Simulation summary

We ran SevenNet-l3i5 (machine-learned potential) on ZrSiO4 (I41/amd) (+4.5% biaxial strain in the (110) plane) and found that its energy relative to the unstrained cell is 39.74 meV/atom and its mean in-plane stress, positive in tension is 12.34 GPa.

When rutile tin(IV) oxide (No. 136) (uniaxial strain ε = +1.2% along [100]) is calculated with PBEsol, the volume is 12.2 Å³ per atom. As measured, unstrained SnO2 (P42/mnm) has a volume of 11.92 Å³/atom (diffraction).

We ran r2SCAN+D3(BJ)-ATM on tetragonal Ba2Ag2SeTeF2 (No. 99) and found that its lowest optical phonon at the zone centre (negative if imaginary) is 42.39 cm⁻¹, its mean electronic relative permittivity is 5.404 and its long-wavelength refractive index (mean over directions) is 2.325.

We ran r²SCAN on K3Sc3Se2STe3 (Cm) (-0.8% uniaxial strain along [100]) and found that its lattice constant a is 7.063 Å, its lattice constant b is 12.36 Å, its lattice constant c is 8.196 Å, its density is 4.003 g/cm³, its mean distance to the nearest neighbour is 2.883 Å and its shortest distance from Sc to its first shell of neighbours is 2.645 Å.

We ran AK13 on Mg3VO4 (P2/c) and found that its magnetic moment is 0.00 μB per atom.

When ZrNbN2 (P4/mmm) (+3.38% shear strain between [110] and [001]) is calculated with optB88-vdW, the lowest optical phonon at the zone centre (negative if imaginary) is 151.6 cm⁻¹.

We ran r²SCAN on orthorhombic Ce2Ru2Zn (No. 71) and found that its volume is 19.7 Å³ per atom.

We ran SCAN on hexagonal NbCoSi (No. 189) (remark: doubtful: the average over energy may be far from the value at the Fermi level itself, and can even change the other way) and found that its density of states within about 0.2 eV of the Fermi level is 0.744 states/eV per atom.

We ran MACE-MPA-0 (machine-learned potential) on monoclinic AuPdIn (No. 12) and found that its lowest optical phonon at the zone centre (negative if imaginary) is 49.80 cm⁻¹.

When Sb2SO6 (C2/c) is calculated with r2SCAN+D3(BJ) (remark: doubtful), the electron effective mass is 0.86 electron masses.

We ran HSE06+D3 on GeF4 (I-43m) (at 4 GPa) and found that its volume is 13.1 Å³ per atom. In the lab, GeF4 (I-43m) at ambient pressure shows a volume of 16.50 Å³/atom (diffraction).

When monoclinic cesium dititanate (Cs2Ti2O5) (No. 12) is calculated with r2SCAN-L (remark: doubtful), the hole mass (harmonic mean over directions) is 4.232 m_e.

We ran HSE06+D3 on rhombohedral magnesium telluride (MgTe) (No. 166) (+2% axial strain along [11-20] at fixed cross-section) and found that its theoretical smallest direct gap is 2.910 eV, its energy relative to the unstrained cell is 2.121 meV/atom and its uniaxial stress, positive in tension is 1.065 GPa. Experiment gives unstrained MgTe (F-43m) a band gap of 3.6 eV.

When Au5Cu (P4/mmm) is calculated with HSE06, the formation energy is -0.04 eV per atom.

When rhombohedral LuZnPO (No. 166) is calculated with r²SCAN, the density is 7.583 g/cm³, the mean distance to the nearest neighbour is 2.269 Å, the lattice constant a is 3.821 Å, the lattice constant c is 29.85 Å and the mean distance from the Lu site to its 4 nearest neighbours is 2.252 Å.

When hexagonal elemental fluorine (F) (No. 176) (pressure: 2 GPa) is calculated with CAM-B3LYP, the theoretical band gap is 10.17 eV.